Simulation summary

compound & space group & case & theory & remark & result & observed \\
\hline
tetragonal LaPd$_2$Ge$_2$ & I4/mmm, no. 139 & - & DFT-PBE & - & density of states within about 0.4 eV of the Fermi level 0.594 states/eV per atom & - \\
L10 NiFe(101) & - & 8.2-Å-thick slab & DFT-PBEsol & - & density of states within about 0.2 eV of the Fermi level 0.918 states/eV per atom; spin polarisation near the Fermi level -63.80 %; largest spin moment on one atom 2.834 μB & - \\
tetragonal PbSi$_4$Ge$_5$(100) & I$\bar{4}$m2, no. 119 & 6.1-Å-thick slab & PET-OMat-S (machine-learned potential) & doubtful: the cells may differ in a second way, such as a distortion that only some of them made, so their differences needn't come from the stated change & surface energy 0.78 J/m2 & - \\
tetragonal KNi$_2$Se$_2$(101) & I4/mmm, no. 139 & 7.4-Å-thick slab & DFT (LDA) & doubtful: it includes the strain energy of another functional's geometry & surface energy 0.63 J/m2 & - \\
tetragonal FeGa$_3$ (iron trigallide) & P4$_2$/mnm, no. 136 & (001) face, 16.5-Å-thick slab & DFT-PBE & doubtful & mean distance to the nearest neighbour 2.399 Å; distance between the film's outermost nuclei 16.24 Å; shortest distance between two atoms 2.340 Å & - \\
Zn2Al5 & C2/m & Ga substituting for Zn, under +1.5% of biaxial strain in the (001) plane ({311} on the underlying cubic axes), 1 in 10 & PET-OMAD-S (machine-learned potential) & - & substitution energy -0.06 eV & - \\
wurtzite ZnO & P63mc & - & PBE+D4 & - & calculated smallest direct gap 0.727 eV & band gap 3.2 eV (300 K) \\
trigonal Cd$_2$ZnS$_2$Se & P3m1, no. 156 & - & Stillinger-Weber (force field) & - & volume 24.0 Å³/atom & - \\
monoclinic ordered Ge$_{2.5}$Si$_{1.5}$C & Cm, no. 8 & - & DFT-PBEsol & doubtful: it includes the strain energy of another functional's geometry & formation energy 0.33 eV/atom & - \\
orthorhombic TaW$_2$ & Fmmm, no. 69 & v$_\text{Ta}^{×}$ defect, biaxially strained by -1.2% in the (001) plane ({110} in cubic notation), cell of 36 atoms & DFT-PBE & - & density of states within about 0.4 eV of the Fermi level 0.555 states/eV per atom & - \\
chalcopyrite CuGaSe2 & I-42d & (110) surface, 4.0 Å film & PET-OMat-S (machine-learned potential) & - & surface energy 0.27 J/m2 & - \\
AlN (aluminium nitride) & - & Li$_\text{i}^{×}$ defect, cell size N$_{atoms}$ = 36 & DFT-PBEsol & - & calculated widest gap near the Fermi level 4.041 eV; calculated gap between filled and empty levels 0.000 eV & undoped AlN (adamantine, P63mc): band gap 6.2 eV (300 K) \\
3C-SiC & F-43m & neutral C-on-Si antisite, 54-atom cell & DFT-PBEsol & - & mean outward shift of the defect site's first shell of neighbours -0.204 Å; largest shift of a host atom 0.204 Å & - \\
rock salt lithium chloride & Fm$\bar{3}$m, no. 225 & - & DFT (LDA) & - & volume 15.5 Å³/atom & volume 17.00 Å³/atom (diffraction) \\
MgVAsO6 & Cm & - & SCAN & doubtful: it includes the strain energy of another functional's geometry & energy of mixing from MgV2O6 and MgAs2O6 in the C2/m structure -19.87 meV/atom & - \\
orthorhombic CoAgSn$_2$(100) & Pmn2$_1$, no. 31 & 3.9-Å-thick slab & DFT-PBEsol & - & density of states within about 0.2 eV of the Fermi level 0.764 states/eV per atom & - \\